Simulation summary

When CdHgS2 (space group P-4m2) (-1.5% biaxial strain in the (001) plane) is calculated with DFT-PBEsol, the strain energy Es is 1.690 meV atom⁻¹ and the average of the two in-plane principal stresses (tension taken as positive) is -0.697 GPa.
We ran PBE+D3(BJ) on Nb2TaSe6 (space group C2/m) ((001) plane strained biaxially by +3%) and found that its lattice parameter along the a axis is 18.43 angstrom, its unit-cell parameter b is 3.533 angstrom, its cell length c is 6.021 angstrom, its ρ_calc is 7.120 g/cm^3, its mean nearest-neighbor separation is 2.586 angstrom and its shortest bond length from Nb to its first coordination sphere is 2.568 angstrom.
When R-phase bismuth iron oxide (pressure: 2.5 GPa) is calculated with DFT-PBEsol, the atomic volume is 12 Å³ per atom. When BiFeO3 (R3c) at ambient pressure is measured, the volume is 12.46 Å³/atom (298 K, diffraction).
When lithium zirconium nitride (space group P-3m1) is calculated with HSE06@PBE, the calculated Eg^dir is 3.677 eV.
We ran PBE0@PBE on AlGa2P3 (space group C222) ((010) plane strained biaxially by +1.5%) and found that its calculated energy gap is 2.7 eV.
When a sheet of GeSSe is calculated with optB88-vdW, the E_form is -0.1 eV/atom.
When Mg2GeZnS4 (space group P4mm) ([100]–[001] shear strain: +1.5%) is calculated with DFT (r2SCAN), the d_max from Ge to its first coordination shell is 2.789 angstrom.
We ran SevenNet-l3i5+D3(BJ) (machine-learned potential) on Sn2GeSiO8 (space group Cmmm) (under uniaxial strain of +1.5% in the [010] direction, other dimensions fixed) and found that its strain energy Es is 3.168 meV atom⁻¹ and its axial stress under uniaxial loading (tensile positive) is 6.313 GPa.
We ran EAM (force field) on MgTi (space group Pm-3m) and found that its energy relative to the CuPt-type phase is 213.4 meV atom⁻¹.
We ran B3LYP on Al2NP (space group P3m1) and found that its calculated energy gap is 0.8 eV.
When HfZr4O10 (space group I4/mmm) is calculated with SevenNet-l3i5+D3(BJ) (machine-learned potential) (remark: without LO-TO splitting), the top zone-centre optical mode is 674 1/cm.
We ran MACE-MPA-0 (machine-learned potential) on gallium orthoniobate (space group P2_1/c) and found that its E_form is -2.2 eV/atom.
We ran DFT-PBEsol on baddeleyite-type hafnium(IV) oxide and found that its E_form is -3.6 eV/atom. Experimentally, it has a formation enthalpy of -1145 kJ/mol, or -3.955 eV/atom (298 K, Barin thermochemical tables).
When HgIr4Mn2Ge (space group R-3m) is calculated with DFT-PBE, the magnetic moment is 1.0 μB per atom.
We ran DFT-PBEsol on SnCdCu2O4 (space group C2/m) and found that its E_form is -1.1 eV/atom.
When NiRhRu2 (space group P3m1) is calculated with PET-OMat-S (machine-learned potential), the Hill shear modulus is 117.9 GPa, the polycrystalline Young's modulus (Hill) is 305.6 GPa, the C11 is 430.8 GPa, the C12 is 155.1 GPa, the C13 is 159.3 GPa and the C33 is 444.3 GPa.
When a nanosheet of TiHfS6 (-2% equibiaxial in-plane strain) is calculated with hybrid DFT (HSE06), the calculated energy gap is 1.2 eV.
When InSc2YN4 (space group I-4m2) is calculated with PET-OMat-S (machine-learned potential), the Hill shear modulus is 112.4 GPa, the polycrystalline Young's modulus (Hill) is 275.3 GPa, the C11 is 293.8 GPa, the C12 is 96.64 GPa, the C13 is 105.1 GPa and the C33 is 299.9 GPa.
We ran PBE+D3(BJ) on SnCdS2 (space group R3m) (uniaxial strain ε = -1.5% along [1-100]) and found that its lowest optical-branch frequency at the BZ center (negative for an imaginary mode) is 36.63 1/cm.
We ran DFT-PBEsol on NiRuSi4 (space group P4/mmm) and found that its C33 is 228.5 GPa, its C44 is 72.06 GPa, its VRH Poisson's ratio is 0.369, its longitudinal wave velocity of the polycrystalline aggregate is 6.577 km/s, its polycrystalline shear wave velocity is 2.997 km/s and its Debye temperature from elastic wave velocities is 418.5 K.
When Cs4GaNbBr12 (space group R-3m) is calculated with DFT-PBE, the lattice parameter along the a axis is 7.924 angstrom, the cell length c is 39.03 angstrom, the ρ_calc is 3.880 g/cm^3, the mean nearest-neighbor separation is 2.808 angstrom, the shortest bond length from Ga to its first coordination sphere is 2.598 angstrom and the d_max from Ga to its first coordination shell is 2.598 angstrom.
We ran DFT-PBEsol on Al3InO6 (space group R3) ((0001) plane strained biaxially by -1%) and found that its calculated Eg^dir is 3.821 eV.
We ran SevenNet-0 (machine-learned potential) on ZrHfY4O10 (space group Amm2) and found that its atomic volume is 16 Å³ per atom.
When CoCrBi2O6 (space group P4mm) is calculated with DFT-PBEsol, the E_form is -1.3 eV/atom.
We ran r2SCAN+SOC on AlHf3C2 MAX phase and found that its E_form is -0.9 eV/atom.
We ran DFT-PBEsol on rock-salt iron monoxide ((111) plane strained biaxially by +0.8%) and found that its density of electronic states g(E) within roughly 0.2 eV on either side of the Fermi level is 0.603 states/eV per atom, its ⟨vF⟩ is 3.191 10⁵ m/s, its spin polarization P close to the Fermi level is -99.48 %, its largest on-site spin moment is 3.542 μ_B, its strain energy Es is 0.723 meV atom⁻¹ and its average of the two in-plane principal stresses (tension taken as positive) is 1.454 GPa. Experimentally, FeO (Fm-3m) has an ordered moment of 4.03 μB (for Fe, for the composition Fe₀.₉₉O, at 8 K, by neutron diffraction, on a powder).
We ran DFT (r2SCAN) on GeSiO4 (space group P2) (in the unit cell of SnSiO4) (remark: without LO-TO splitting) and found that its top zone-centre optical mode is 1109 1/cm.
When Mo6Ta (space group Fmmm) (uniaxial strain ε = +2% along [010]) is calculated with DFT-PBE, the lattice parameter along the a axis is 3.170 angstrom, the unit-cell parameter b is 4.603 angstrom, the cell length c is 31.17 angstrom, the ρ_calc is 11.05 g/cm^3, the mean nearest-neighbor separation is 2.718 angstrom and the shortest bond length from Mo to its first coordination sphere is 2.703 angstrom.
When GeSi3C3Sn (space group Pm) is calculated with DFT (LDA), the shortest bond length from C to its first coordination sphere is 1.864 angstrom and the d_max from C to its first coordination shell is 1.949 angstrom.
When InGaAsSb (space group P3m1) (+1% biaxial strain in the (0001) plane) is calculated with DFT-PBE, the lattice strain Δd/d0 of the (0001) planes is -0.457 %.
We ran PBE0@PBE on AgNaH2O2 (space group P2_12_12) (uniaxial strain ε = +3% along [100]) and found that its calculated Eg^dir is 4.069 eV.
We ran PBE+D3(BJ) on CaF2 (space group Pmc21) and found that its calculated Eg^dir is 6.646 eV. In the lab, CaF2 (Fm-3m) shows a smallest direct gap of 12.1 eV (far-UV reflectance).